Simulation summary

Q: What does r²SCAN give for BiRh₂Se₂ [P2₁/m, No. 11]?
A: The spectral reflectance R(λ) at 450 nm is 46 %, the spectral reflectance R(λ) at 550 nm is 53 %, the spectral reflectance R(λ) at 633 nm is 52 % and the spectral reflectance R(λ) at 650 nm is 53 %.

Task: estimate the HSE06 result for C₁₀H₁₄Br₂ClN [P1̄, No. 2].
Answer: calculated bandgap 4.69 eV

Task: estimate the r²SCAN+rVV10 result for C₁₈H₁₆CdN₁₄O₂ [P1̄, No. 2].
Answer: calculated Eg (direct) 3.25 eV

Q: What does r²SCAN give for Fe₃Pt [Fm3̄m, No. 225]?
A: The L* (CIELAB colour) is 82, the CIELAB a* (+ red, − green) is 1, the CIELAB b* is 2 and the CIELAB chroma C* is 2.

Task: estimate the r²SCAN result for SrRhSi₂ [P2₁/m, No. 11].
Answer: volume-normalised absorption cross-section of a small spherical particle in water over 400–700 nm 16 μm²/μm³ and volume-normalised absorption cross-section of a small spherical particle in water over 700–1350 nm 6.0 μm²/μm³

Q: What does r²SCAN shifted to the HSE06 gap + SOC give for Li₃AtBr₂ [Cc, No. 9]?
A: The absorption threshold for vertical transitions at α = 1 μm⁻¹ is 4.13 eV, the calculated onset energy in excess of the band gap Eg is 0.07 eV, the absorption threshold for vertical transitions at α = 10 μm⁻¹ is 5.06 eV, the α_direct at λ = 589 nm is 0.00 per μm and the ideal solar cell efficiency η (thickness L = 0.5 μm, direct absorption) is 0.0 %.

Task: estimate the r²SCAN result for Y4N3S [P63/mmc].
Answer: Y–N nearest-neighbor distance 2.37 Å and Y–S nearest-neighbor distance 2.80 Å

Task: estimate the r²SCAN result for Yb2O3 [Ia-3].
Answer: ratio of bulk modulus to shear modulus 2.26, longitudinal elastic wave velocity (vl) 5.16 km s⁻¹, vt 2.73 km s⁻¹, mean acoustic wave velocity 3.05 km s⁻¹, Debye characteristic temperature 376 K and theoretical minimum κL 1.0 W/(m K)
Experimentally, it has a longitudinal speed of sound of 5.098 km/s (Mn2O3 type, polycrystal, 298 K, resonance), a transverse speed of sound of 2.801 km/s (Mn2O3 type, polycrystal, 298 K, resonance) and a Debye temperature of 385 K (polycrystal, from elastic constants, sonic resonance Young's and shear moduli).